Simulation summary

Ag4Br5Na (space group C2/m, monoclinic), +2.4% biaxial strain in the (001) plane, other dimensions held
functional: PBE
remark: doubtful
hole mass (harmonic mean over directions): 0.798 m_e

CNNbTa (space group P4/mmm, tetragonal)
functional: PET-OMAD-S (machine-learned potential)
formation energy: -0.90 eV per atom

vacancy-ordered double perovskite cesium tellurium iodide
functional: SevenNet-0+D3(BJ) (machine-learned potential)
volume: 44.0 Å³ per atom

Rb2Se (rubidium selenide) (space group Fm-3m, cubic), on the lattice of Rb2S
functional: LAK
remark: without LO-TO splitting
highest zone-center phonon frequency: 130 cm⁻¹

InGa2AlO6 (space group R3)
functional: PW91
remark: doubtful: it includes the strain energy of another functional's geometry
formation energy: -2.04 eV per atom

HfO6Sr2Zr (space group Pmm2, orthorhombic)
functional: PBEsol
remark: doubtful
hole mass (harmonic mean over directions): 1.373 m_e

CCrNNb (space group P3m1, trigonal)
functional: PW91
calculated band gap: 0.00 eV

β-lithium sulfate (space group P21/c, monoclinic), -3% uniaxial strain along [010]
functional: HSE06@PBE
calculated band gap: 7.96 eV

HgS2Sb (space group R-3m, rhombohedral), on the lattice of AuSbS2
functional: PBEsol
density of states within about 0.2 eV of the Fermi level: 0.433 states/eV per atom
mean Fermi velocity: 7.020 10⁵ m/s

VSi3C4 (space group P3m1)
functional: PBE
density of states within about 0.4 eV of the Fermi level: 0.187 states/eV per atom

MoTe8V2W (space group P3m1, trigonal), +0.5% biaxial strain in the (0001) plane
functional: revTPSS
density of states within about 0.4 eV of the Fermi level: 0.306 states/eV per atom
spin polarisation near the Fermi level: -16.43 %
largest spin moment on one atom: 0.936 μB

InN7Sc6 (space group Immm, orthorhombic)
functional: LDA
remark: doubtful: the gap is so narrow that the bands may be inverted
mean electron effective mass: 0.24 electron masses

As3GaIn5N3 (space group Cm, monoclinic)
functional: PBE
density of states within about 0.4 eV of the Fermi level: 0.068 states/eV per atom

O6SbSr2Y (space group I4/m, tetragonal)
functional: PBE
density: 5.532 g/cm³
mean distance to the nearest neighbour: 2.157 Å
lattice constant a: 5.855 Å
lattice constant c: 8.438 Å
mean distance from the Y site to its 6 nearest neighbours: 2.228 Å

Ba2O6TiZr (space group Fm-3m, cubic), at 5 GPa
functional: GW (G₀W₀@PBE)
calculated band gap: 3.78 eV
experimental value: Ba2O6TiZr (alloy, Pm-3m) at ambient pressure: band gap = 3.3 eV (diffuse reflectance)

CoCu (space group Cmmm, orthorhombic)
functional: PBEsol
volume: 11.1 Å³ per atom

TiCoAl2 (space group R-3m)
functional: PET-OMat-S (machine-learned potential)
shear modulus (Hill average): 40.26 GPa
Young's modulus (Hill average): 108.0 GPa
elastic constant C11: 188.1 GPa
elastic constant C12: 74.33 GPa
elastic constant C13: 65.40 GPa
elastic constant C33: 238.7 GPa

rhombohedral bismuth (space group R-3m, rhombohedral), at 4.5 GPa
functional: r²SCAN+rVV10
remark: doubtful
density of states within about 0.2 eV of the Fermi level: 0.046 states/eV per atom

CGe3Si3Sn (space group Cm, monoclinic)
functional: GFN1-xTB (tight binding)
remark: without LO-TO splitting
highest zone-center phonon frequency: 633 cm⁻¹

AlInGa6As8 (space group I-42m), +1% uniaxial strain along [100], other dimensions held
functional: LDA
hole mass (harmonic mean over directions): 0.075 m_e
energy relative to the unstrained cell: 0.691 meV/atom
uniaxial stress, positive in tension: 1.088 GPa

zincblende indium phosphide (space group F-43m, cubic), +2% biaxial strain in the (001) plane
functional: PET-OMat-S (machine-learned potential)
energy relative to the unstrained cell: 5.126 meV/atom
mean in-plane stress, positive in tension: 1.554 GPa

N2TaW (space group P3m1, trigonal), -1% uniaxial strain along [0001]
functional: WC
density of states within about 0.2 eV of the Fermi level: 0.719 states/eV per atom
mean Fermi velocity: 2.893 10⁵ m/s

BiLi2NbO6 (space group R3, rhombohedral), +1% uniaxial strain along [0001]
functional: HSE06@PBE
calculated smallest direct gap: 3.108 eV

B4La2Pt3Ru3 (space group P6/mmm, hexagonal), -1% biaxial strain in the (10-10) plane
functional: PET-OMat-S (machine-learned potential)
volume: 14.0 Å³ per atom

AlAsBN (space group R3m, rhombohedral)
functional: PET-OMat-S (machine-learned potential)
elastic constant C44: 67.55 GPa

LiNaSe2 (space group P63/mmc, hexagonal)
functional: PBEsol
calculated band gap: 0.32 eV

S4SeTeZn6 (space group P3m1, trigonal)
functional: r2SCAN
calculated smallest direct gap: 0.747 eV

Be3Hg2ZnTe6 (space group P3m1)
functional: HSE06
calculated band gap: 1.36 eV

CaO6Sn2Sr (space group P4/mmm, tetragonal)
functional: PBE
remark: doubtful: it includes the strain energy of another functional's geometry
formation energy: -1.99 eV per atom

spinel magnesium gallate, -1% biaxial strain in the (001) plane
functional: PBE
mean electron effective mass: 0.27 electron masses

CaF2-type nickel disilicide, +2% uniaxial strain along [111]
functional: LDA
remark: without LO-TO splitting
highest zone-center phonon frequency: 344 cm⁻¹

S7SeZr4 (space group P3m1, trigonal)
functional: PET-MAD-S 1.6+D3(BJ) (machine-learned potential)
remark: without LO-TO splitting
highest zone-center phonon frequency: 347 cm⁻¹